DFT results

Formula	Symmetry	Case	Method	Remark	Result	experiment
Ba₂GeTe₄	No. 11	-	r2SCAN	-	energy of formation -1.24 eV per atom	-
CsNa2Sb	Fm-3m	-	r2SCAN	-	bulk modulus 19 GPa	-
K2RuCl6	P-3m1	-	PBEsol	-	net moment 0.22 μB per atom	-
Ba₂CuInO₃S	No. 129	-	TPSS	doubtful: the cell isn't fully relaxed	calculated band gap 0.62 eV	-
Pt₃S₂Se₂Te₂	No. 156	-	LAK	doubtful: it includes the strain energy of another functional's geometry	energy of formation -0.35 eV per atom	-
Ca5B3O9F	Cm	+2.25% shear strain between [100] and [010]	vdW-DF	doubtful	hole mass (harmonic mean over directions) 3.056 m_e	-
21R-SiC	R3m	-3% uniaxial strain along [1-100], other dimensions held	Tersoff (force field)	-	energy relative to the unstrained cell 14.56 meV/atom; uniaxial stress, positive in tension -15.23 GPa	-
ScSiO	C2/m	on the lattice of LaSiO	r2SCAN	-	mean distance to the nearest neighbour 2.179 Å; mean distance from the Sc site to its 4 nearest neighbours 2.259 Å	-
SrTiH4	R-3m	-	HSE06	-	calculated band gap 0.00 eV	-
Mo2Ir3Ni3	P-6m2	-	PET-OMat-S (machine-learned potential)	-	bulk modulus 276 GPa	-
Cu₂TeS	No. 36	on the lattice of Ag2TeS	vdW-DF-cx	doubtful: a control may not isolate what it is meant to, or may not be quite as described	density of states within about 0.2 eV of the Fermi level 0.235 states/eV per atom	-
SeO2	P42/mbc	+4.5% shear strain between [110] and [001]	rev-vdW-DF2	-	median energy of the optical transitions 6.197 eV; energy relative to the unstrained cell 0.301 meV/atom; shear stress 0.180 GPa	-
LiVPtCd intermetallic	No. 216	-	optB88-vdW	doubtful: the gap is so narrow that the bands may be inverted	mean electron mass 0.34 electron masses	-
YGaSnSi	P4/mmm	-	SG4	-	calculated band gap 0.00 eV	-
Fe₂MnPd intermetallic	No. 225	-	r2SCAN	-	energy of formation 0.10 eV per atom	-
TiAgAl3	P3m1	-	PET-MAD-S 1.6 (machine-learned potential)	-	bulk modulus 98 GPa	-
Ti₄FeCo₃ intermetallic	No. 139	I4/mmm order with 42% unlike pairs	EAM (force field)	-	volume 14.1 Å³ per atom	-
wurtzite InAs	No. 186	+4.5% shear strain between [0001] and [1-100]	HSE06	-	calculated smallest direct gap 0.394 eV; energy relative to the unstrained cell 4.899 meV/atom; shear stress 1.230 GPa	InAs (wurtzite, P63mc): band gap = 0.48 eV (nanostructure, 10 K, polarized photocurrent spectroscopy)
NaCl-type GaAs	-	-	PET-OMAD-S (machine-learned potential)	-	energy of formation -0.05 eV per atom	GaAs (F-43m): formation enthalpy = -71 kJ/mol (298 K)
Sr3AsClBr2	P4/mmm	+0.5% biaxial strain in the (001) plane	PBEsol	-	volume 33.2 Å³ per atom	-
Be2Hg3SSe4	I-4m2	-	LDA	doubtful: it includes the strain energy of another functional's geometry	energy of formation -0.39 eV per atom	-
Ba₂RuZnO₆ (barium ruthenium zinc oxide)	No. 139	on the lattice of Sr2RuZnO6	PBEsol	-	density of states within about 0.2 eV of the Fermi level 0.519 states/eV per atom; spin polarisation near the Fermi level 78.88 %; shear modulus (Hill average) 81.53 GPa; Young's modulus (Hill average) 214.2 GPa; largest spin moment on one atom 0.973 μB; Poisson's ratio (Hill average) 0.314	-
Fe₇Al intermetallic	No. 139	+2.4% biaxial strain in the (001) plane	HSE06	-	net moment 2.35 μB per atom	-
C₄H₅N₃O₂	No. 1	-2% uniaxial strain along [010]	SOGGA	-	hole mass (harmonic mean over directions) 1.671 m_e	-